{"compound": "In7GeCAs7S32", "space_group": "P1", "method": "r2SCAN meta-GGA", "volume [Å³ per atom]": 25.6}
{"compound": "Mg7Ga8SnSe12S8", "space_group": "Pc", "method": "HSE06+D3", "volume [Å³ per atom]": 21.6}
{"compound": "Sc2AlSiSe4", "space_group": "P-3m1", "method": "HSE06 hybrid DFT", "volume [Å³ per atom]": 25.9}
{"compound": "CsZn4As3", "space_group": "P4/mmm", "method": "r2SCAN+rVV10", "volume [Å³ per atom]": 22.7, "experiment": "volume 23.08 Å³/atom (200 K, diffraction)"}
{"compound": "MgSi4As18", "space_group": "Pbam", "method": "r2SCAN+rVV10", "volume [Å³ per atom]": 25.8}
{"compound": "A15 Nb3Ge", "space_group": "Pm-3n", "method": "r2SCAN meta-GGA", "volume [Å³ per atom]": 17.0, "experiment": "volume 17.25 Å³/atom (diffraction)"}
{"compound": "Sr3LaAlNb4SiO14", "space_group": "P21", "method": "r2SCAN meta-GGA", "volume [Å³ per atom]": 13.4}
{"compound": "LiAl(CO3)2", "space_group": "R-3", "method": "r2SCAN+rVV10", "volume [Å³ per atom]": 8.5}
{"compound": "KSn2Ge3", "space_group": "R-3m", "method": "r2SCAN meta-GGA", "volume [Å³ per atom]": 30.9}
{"compound": "Ru2GaAlSi", "space_group": "I4mm", "method": "r2SCAN meta-GGA", "volume [Å³ per atom]": 13.3}
{"compound": "ZrSi", "space_group": "Cmcm", "method": "r2SCAN meta-GGA", "volume [Å³ per atom]": 17.9, "experiment": "ZrSi (Pnma): volume 17.41 Å³/atom (diffraction)"}
{"compound": "KCa2Y2ZrSb2Te2Cl", "space_group": "P4/nmm", "method": "DFT-LDA", "volume [Å³ per atom]": 27.6}